Simulation summary

At the a hybrid's calculation of manganese's light (HSE06 ΔSCF on r2SCAN+U's structure, scaled to measurement) level, ordered Sr0.8Ca0.2O (C2/m) shows an energy of Mn²⁺'s emission of 2.13 eV. According to r2SCAN meta-GGA, interstitial O in Sr2ZnO3 (Immm) has a change of the cell's net moment with one O atom added of 0.00 μB. At the GGA-PBEsol level, the Ni2SiTa (11-21) surface (P63/mmc) (spin-paired calculation) shows a surface energy of 2.79 J/m2. At the r2SCAN meta-GGA level, a neutral S vacancy defect in GeS2Sc3 (Immm) shows a change of the net moment by a vacancy of 0.00 μB. According to r2SCAN meta-GGA, Hf2Li6N6Ti (P31m) has a net magnetic moment of 0.00 μB/atom. At the HSEsol level, In17NbS36Sb6 (Pm) shows a volume of 23.1 Å³/atom. At the r2SCAN+rVV10 level, Ag2CrGaSe4 (C2) shows a largest atomic moment of 2.89 μB, a magnetisation of 0.18 T, a size of the spin polarisation at Fermi level of 100 % and a lead of parallel spins over the best other order of 19 meV per magnetic atom. At the r2SCAN meta-GGA level, HfNi (Pmma) shows a volume of 15.9 Å³/atom. According to r2SCAN meta-GGA, O48PSi22Tc (C2) has a formation energy of -2.87 eV/atom. At the r2SCAN+rVV10 level, Au2MgSiTe4 (I-42m) shows a formation energy of -0.22 eV/atom. According to the study of doping limits (r2SCAN, against HSE06's band edges), KNaO6Ta2 (R3m) has a p-type doping limit above the valence-band top of 1.06 eV. According to HSE06+D3, CaSnTe2 (P4/mmm) has a calculated least direct gap of 0.37 eV, a calculated band gap with spin-orbit coupling of 0.10 eV, a density of 5.63 g/cm³ and an energy above competing phases of 8 meV/atom. According to GGA-PBEsol, VMoAl3Si (Pc) has a density of 4.93 g/cm³ and a states at Fermi level of 0.44 per eV per atom. According to r2SCAN meta-GGA, the Se26Zn27 (331) surface (F-43m) has a surface energy of 0.48 J/m2. According to r2SCAN+U, SrBi2O4 (R-3m) has a calculated band gap of 2.72 eV. At the r2SCAN meta-GGA level, H4Mg2O10Pt3 (R-3) shows a net magnetic moment of 0.00 μB/atom.